BaCaH4 (Pmn21)
functional: GGA-PBE
cell volume per atom: 15.4 Å³ per atom

O12SnZn3Zr4 (Im-3)
functional: MACE-MPA-0 (machine-learned potential)
cell volume per atom: 12.6 Å³ per atom

NbSSe (P-3m1)
functional: GFN1-xTB (tight binding)
cell volume per atom: 16.3 Å³ per atom

Hf2NbO8Zr (Pmm2), -0.8% isotropic strain within the (001) plane
functional: PET-OMat-S (machine-learned potential)
cell volume per atom: 11.1 Å³ per atom

MoN2Ti (R-3m)
functional: GGA-PBE
cell volume per atom: 9.8 Å³ per atom

cubic strontium stannate
functional: revPBE
cell volume per atom: 14.4 Å³ per atom
experiment: SrSnO3 (Pnma): volume 13.07 Å³/atom (diffraction)

HfZrNb2N4 (Pmmm)
functional: GGA-PBE
cell volume per atom: 11.3 Å³ per atom

Co4HfZrSi4 (C2/m)
functional: GGA-PBE
cell volume per atom: 13.6 Å³ per atom

zinc oxide (ZnO) (F-43m)
functional: GGA-PBEsol
cell volume per atom: 11.8 Å³ per atom
experiment: ZnO (P63mc): volume 11.90 Å³/atom (293 K, diffraction)

HfSiGe2 (P-4m2)
functional: GGA-PBEsol
cell volume per atom: 24.2 Å³ per atom

La3Pb (Pm-3m)
functional: GGA-PBEsol
cell volume per atom: 30.9 Å³ per atom

TlSe-type InKS2 (I4/mcm)
functional: r²SCAN
cell volume per atom: 25.6 Å³ per atom
experiment: InKS2 (C2/c): volume 27.91 Å³/atom (diffraction)